First-principles data

Compound & Space group & System & Functional & Remark & Highest-frequency Γ mode without LO–TO splitting [cm^-1] & experimental value \\
\hline
hexagonal TiS$_2$ & P6$_3$mc & +0.8% biaxial strain in the (0001) plane & DFT-LDA & without LO-TO splitting & 398 & - \\
hexagonal LaCuSn & P6$_3$mc & on the lattice of LaAuSn & DFT (PBEsol) & without LO-TO splitting & 143 & - \\
cubic ZrPdAuSn & F-43m & on the lattice of ZrPdCuSn & PET-MAD-S 1.6 (machine-learned potential) & without LO-TO splitting & 180 & - \\
LiSr2CuO4 & P4/mmm & - & optB86b-vdW & without LO-TO splitting & 567 & - \\
orthorhombic LaGaO$_3$ & - & -1.5% biaxial strain in the (001) plane & DFT (PBEsol) & without LO-TO splitting & 708 & - \\
rocksalt GaTe & Fm-3m & -1% uniaxial strain along [111] & DFT (PBEsol) & without LO-TO splitting & 93 & unstrained GaTe (monoclinic layered, C2/m): highest zone-centre phonon 280 cm⁻¹ (300 K, Raman spectroscopy) \\
tetragonal LaPtAs & I4$_1$md & - & DFT (PBEsol) & without LO-TO splitting & 239 & - \\
tetragonal SrAu$_2$O$_2$ & I4$_1$/amd & - & hybrid DFT (HSE06) & without LO-TO splitting & 562 & - \\